monoclinic Cu2HgSnSe2Te2 (C2, #5), Br_Se, substituted fraction x = 1/8 by r²SCAN → density of states within about 0.4 eV of the Fermi level 0.177 states/eV per atom
Ni6TiSi2Ge2 (Amm2) by MACE-MPA-0 (machine-learned potential) → formation energy -0.50 eV per atom
tetragonal AgCuCdSnSe4 (I-4, #82) by r²SCAN → lattice constant a 5.860 Å, lattice constant c 12.22 Å
orthorhombic germanium disulfide (Fdd2, #43), (010) surface, 15.0 Å thick film by TPSS → electron affinity 4.44 eV
rhombohedral Pb4SnSeTe4 (R-3m, #166) by HSE06 → theoretical smallest direct gap 0.861 eV
monoclinic calcium tungstate (C2/c, #15), Mo_W, substituted fraction x = 1/4 by PBEsol → substitution energy 0.47 eV
orthorhombic CsNa2F3 (Immm, #71), (010) surface, 11.4 Å thick film by HSE12s → ionization energy 7.83 eV
hexagonal LaRh6Ge4 (P-6m2, #187), neutral N_i, 33-site supercell, all Δμ = 0 relative to the elemental phases by PBEsol → formation energy 2.03 eV
tetragonal Fe4CoNi15 (P4/mmm, #123) by MS-PBEl → density of states within about 0.4 eV of the Fermi level 0.748 states/eV per atom, spin polarisation near the Fermi level -61.62 %, largest spin moment on one atom 3.079 μB
monoclinic ordered HfS1.5Se0.5 (Pm, #6), two-dimensional (2D) nanosheet, 3 monolayers by optB88-vdW → hole mass (harmonic mean over directions) 0.234 m_e
Zn3WN4 (Pmn21), Cd substituting for Zn (site 2 of 2), 1 in 12 by HSE06 → theoretical widest gap near the Fermi level 3.632 eV, theoretical gap between filled and empty levels 3.632 eV; vs lab value: undoped Zn3WN4 (Pmn21): band gap 4.0 eV (powder, diffuse reflectance)
tetragonal Ag3CuAl2 (P4mm, #99), (110) surface, 4.3 Å thick film by HSE06 (remark: doubtful: it includes the strain energy of another functional's geometry) → surface energy 0.96 J/m²
trigonal MoZnInF6 (P312, #149), (11-20) surface, 8.2 Å thick film by PBEsol → surface energy 0.49 J/m²
monoclinic SnPt2STe3Se2 (Cm, #8) by HSE06+D3(BJ) → density of states within about 0.4 eV of the Fermi level 0.125 states/eV per atom
monoclinic TaNbMoAl9 (Cm, #8), neutral Nb_Al (next to 8 Al, 2 Mo and 2 Ta), 36-site supercell by r²SCAN → density of states within about 0.4 eV of the Fermi level 0.275 states/eV per atom, spin polarisation near the Fermi level 1.20 %, net spin moment of the cell 0.645 μB, largest spin moment on one atom 0.234 μB
monoclinic HfTiNi2SiGe (Cm, #8) by PBEsol → energy of mixing from HfTiNi2Si2 and HfTiNi2Ge2 in the R3m structure -0.667 meV/atom